First-principles data

We ran r2SCAN meta-GGA on CdCN2 (R-3m) (+4.5% shear strain between [0001] and [11-20]) and found that its calculated band gap is 2.71 eV.
Experiment gives PtS2 (P-3m1) a band gap of 0.95 eV (layer-type structure). We ran N12 on 1T-platinum disulfide and found that its calculated band gap is 0.68 eV.
We ran MS1 on Cr1 Ni1 Pt2 (P4/mmm) and found that its calculated band gap is 0.00 eV.
When ZrPtSSe3 (Pm) is calculated with r2SCAN+D3(BJ), the calculated band gap is 0.44 eV.
When In2 Sb1 Te6 Y1 (Pm) (in the unit cell of BiIn2SbTe6) is calculated with rev-vdW-DF2, the calculated band gap is 0.21 eV.
Experimentally, unstrained GaAs0.5Sb0.5 (alloy, F-43m) has a band gap of 0.81 eV. We ran HSE06 hybrid DFT on ordered GaAs0.5Sb0.5 (Cm) (-1.5% strain applied along the [100] axis) and found that its calculated band gap is 0.89 eV.
When Al3 Cr1 Ga1 (R-3m) is calculated with r2SCAN meta-GGA, the calculated band gap is 0.00 eV.
When ordered ZrSe0.5S0.5 (Imma) is calculated with BEEF-vdW, the calculated band gap is 0.00 eV.
We ran r2SCAN meta-GGA on La4 S2 Se1 Sn1 (I-4m2) and found that its calculated band gap is 0.00 eV.
We ran PBEsol+SOC on MnCoP4 (P2/m) (on the lattice of MnRuP4) and found that its calculated band gap is 0.00 eV.
We ran M05 on Al1 As1 In1 P1 (Pmm2) (+0.75% strain applied along the [001] axis) and found that its calculated band gap is 2.43 eV.
Measurements on unstrained YSi (Cmcm) find a band gap of 0 eV (metallic, no gap). We ran HSE06 hybrid DFT on CrB-type yttrium monosilicide (Cmcm) (-0.8% strain applied along the [100] axis) and found that its calculated band gap is 0.00 eV.
When Br1 O4 Sb2 Tl1 (P4/mmm) is calculated with r2SCAN meta-GGA, the calculated band gap is 1.12 eV.
When Ba1 Mg1 Sr2 (Fm-3m) is calculated with vdW-DF3-opt2, the calculated band gap is 0.00 eV.
We ran TASK on selenium dioxide (P2_12_12_1) and found that its calculated band gap is 4.17 eV.
We ran PBEsol+D3 on InAsO4 (Cmcm) and found that its calculated band gap is 1.65 eV.
We ran r2SCAN meta-GGA on As1 Ga3 N2 (P3m1) and found that its calculated band gap is 0.00 eV.
Measurements on SiP (Cmc21) find a band gap of 1.71 eV. When silicon phosphide (R3m) is calculated with DFT-LDA (remark: doubtful: the gap is so narrow that the bands may be crossed or inverted), the calculated band gap is 0.10 eV.
When Au1 Ba1 (P6_3/mmc) (in the unit cell of BaIr) is calculated with HISS, the calculated band gap is 0.00 eV.
When Ge1 Si2 (I4_1/amd) is calculated with HSE06 hybrid DFT, the calculated band gap is 1.07 eV.
When Ba1 Pt2 Zn2 (I4/mmm) (external pressure of 2 GPa) is calculated with DFT (PBEsol), the calculated band gap is 0.00 eV.
We ran PBEsol+DMFT on Au3 Cr1 (Pm-3m) (in the unit cell of CrIr3) and found that its calculated band gap is 0.00 eV.
When Ag1 Cu1 Zn2 (I-4m2) is calculated with HISS+SOC, the calculated band gap is 0.00 eV.
As measured, unstrained HfS3 (ZrSe3 type, P21/m) has an optical gap of 2.8 eV (optical absorption). When hafnium trisulfide (P2_1/m) (-3% strain applied along the [010] axis) is calculated with DD-PBE0, the calculated band gap is 1.52 eV.
When C1 Si13 (I-4m2) is calculated with HSE06 hybrid DFT, the calculated band gap is 0.37 eV.
When Al1 As3 Ga2 In1 Sb1 (Amm2) (biaxial ε∥ = +3%, (001) plane) is calculated with DFT (PBEsol), the calculated band gap is 0.00 eV.
We ran r2SCAN+SOC on As3 Ga4 N1 (Amm2) and found that its calculated band gap is 0.00 eV.
When Ag2 Ca1 Ga3 (P6/mmm) is calculated with HSE06 hybrid DFT, the calculated band gap is 0.00 eV.
We ran r2SCAN-L on Cu2 Nb1 (P6/mmm) and found that its calculated band gap is 0.00 eV.
We ran vdW-DF3-opt1 on Hg2 O1 S1 (Cm) (in the unit cell of Cd2OS) and found that its calculated band gap is 0.00 eV.
When Cu2 Zn3 (R-3m) is calculated with r2SCAN+D3(BJ), the calculated band gap is 0.00 eV.
We ran HSE06 hybrid DFT on As7 Ge4 N1 (R3) (in the unit cell of Si4As7N) and found that its calculated band gap is 0.00 eV.